monoclinic AlScCs₂Te₄ in C2, monoclinic / hybrid DFT (HSE06) / atomic volume 44.5 A^3/atom
delta-WN in P6̄m2, hexagonal, [0001]–[11̄00] shear strain: +1.5% / PET-OMat-S (machine-learned potential) (remark: without LO-TO splitting) / ω_max(Γ) 401 cm^-1
orthorhombic MoLaN₃ in Ama2, orthorhombic / SCAN / calculated E_g 1.15 eV
CdIn2GeN4 in I-42m / HSEsol / calculated smallest valence-to-conduction band gap at the same k-point 1.266 eV
tetragonal ZnP₂ in I4₁22, tetragonal / DFT (r2SCAN) / atomic volume 18.5 A^3/atom [experimental value: ZnP2 (P43212): volume 19.82 Å³/atom (diffraction)]
cubic InNaCs₂H₆ in Fm3̄m, cubic, under 3 GPa pressure / TPSSh / calculated smallest valence-to-conduction band gap at the same k-point 2.964 eV
orthorhombic Cs₂SiAsP in Ima2, orthorhombic / hybrid DFT (HSE06) / calculated E_g 1.89 eV
orthorhombic CaAu₂SiS₄ in Pmn2₁, orthorhombic / DFT (PBEsol) / Θ_D (elastic) 182.8 K